DFT results

## Pb2BiAsS6 (space group C2/m)
RPBE results
formation energy: -0.18 eV/atom

## trigonal GaInBN3 (space group P3m1, no. 156)
MACE-MPA-0 (machine-learned potential) results
formation energy: -0.04 eV/atom

## cubic Sn (space group Fd-3m, no. 227), at a pressure of 8 GPa
DFT (PBE) results
G_Hill: 23.91 GPa
Young's modulus E in the Hill approximation: 64.25 GPa
single-crystal elastic constant C11: 89.75 GPa
single-crystal elastic constant C12: 57.70 GPa
single-crystal elastic constant C44: 31.27 GPa
observed: Sn (Fd-3m) at ambient pressure: C11 69 GPa (inelastic neutron scattering), C44 36.2 GPa (semiconducting form); Sn (diamond, Fd-3m) at ambient pressure: C12 29 GPa; Sn (β (tetragonal), I41/amd) at ambient pressure: Young's modulus 44 GPa; Sn (β, I41/amd) at ambient pressure: shear modulus 18.4 GPa (293 K)

## zinc oxide ZnO, uniaxial strain ε = +1% along [0001]
DFT (PBE) results
remark: doubtful
ε(0): 11.3
observed: unstrained ZnO (P63mc): static permittivity 8.84 (compressional-mode transducer orientation)